{"compound": "MgZn3S3Se", "space_group": "P3m1", "system": "on the lattice of CdZn3S3Se", "method": "optB88-vdW+U", "calculated VBM–CBM gap [eV]": 1.79}
{"compound": "orthorhombic FeBiO₄", "space_group": "Cmmm", "method": "PBEsol+U+SOC", "magnetic moment [Bohr magnetons per atom]": 0.83}
{"compound": "monoclinic calcium orthosilicate", "space_group": "P2₁/m", "method": "r2SCAN", "remark": "without LO-TO splitting", "ω_max(Γ) [cm^-1]": 975}
{"compound": "trigonal AuAg", "space_group": "P-3m1", "method": "r2SCAN", "average DOS within approximately ±0.2 eV of the Fermi level [states/eV per atom]": 0.278, "mean Fermi speed [10⁵ m/s]": 13.22, "direction-averaged Drude plasma frequency [eV]": 8.704, "ω_p (basal plane) [eV]": 9.212, "free-carrier plasma energy in the c direction [eV]": 7.587, "directionally averaged resistivity–mean free path product [10⁻¹⁶ Ω m²]": 9.050, "expt.": "Au0.5Ag0.5 (alloy, Fm-3m): plasma energy = 9.02 eV (film, Drude term of a Drude plus two-critical-point model)"}
{"compound": "hcp elemental ruthenium", "system": "uniaxially strained by -2% along [1-100]", "method": "LDA (VWN)+SOC", "average DOS within approximately ±0.2 eV of the Fermi level [states/eV per atom]": 0.798, "mean Fermi speed [10⁵ m/s]": 6.555}
{"compound": "tetragonal lithium zinc orthophosphate", "space_group": "I-4", "system": "uniaxially strained by +1% along [100]", "method": "PBEsol", "static dielectric constant ε_0": 5.9}
{"compound": "HgP2", "space_group": "P63/mmc", "system": "at 2 GPa", "method": "HSE06+D3(BJ)", "lowest zone-centre optic mode frequency (negative when imaginary) [cm^-1]": 19.02}
{"compound": "monoclinic In₃GaN₂SbAs", "space_group": "Cm", "method": "r2SCAN", "average distance d_avg from As to the 4 nearest atoms [Å]": 2.601, "average distance d_avg from Sb to the 4 nearest atoms [Å]": 2.708}
{"compound": "Ba2AlTaO6", "space_group": "Fm-3m", "method": "AK13", "remark": "doubtful", "effective mass of electrons [m_e]": 1.12}
{"compound": "monoclinic Sr₂Mg₂Pd₂SnGe₃", "space_group": "C2", "method": "PET-OMat-S (machine-learned potential)", "G_VRH [GPa]": 30.90, "VRH Young's modulus [GPa]": 78.65, "highest Gamma-point phonon wavenumber of the calculated cell [cm^-1]": 271.6, "enthalpy of mixing ΔH_mix from the I-4m2 end members SrMgPdGe₂ and SrMgPdSn₂ [meV/atom]": 4.528, "Poisson's ratio (Voigt–Reuss–Hill average)": 0.273, "longitudinal sound speed in the polycrystalline material [km s⁻¹]": 4.152}
{"compound": "monoclinic ordered Si₀.₅Sn₀.₂₅Ge₀.₂₅", "space_group": "Cc", "system": "uniaxially strained by +2% along [001]", "method": "SevenNet-0 (machine-learned potential)", "lowest zone-centre optic mode frequency (negative when imaginary) [cm^-1]": 75.53}
{"compound": "Cd2SSe", "space_group": "I41/amd", "system": "at 2 GPa", "method": "PBEsol+D3(BJ)", "calculated VBM–CBM gap [eV]": 0.00}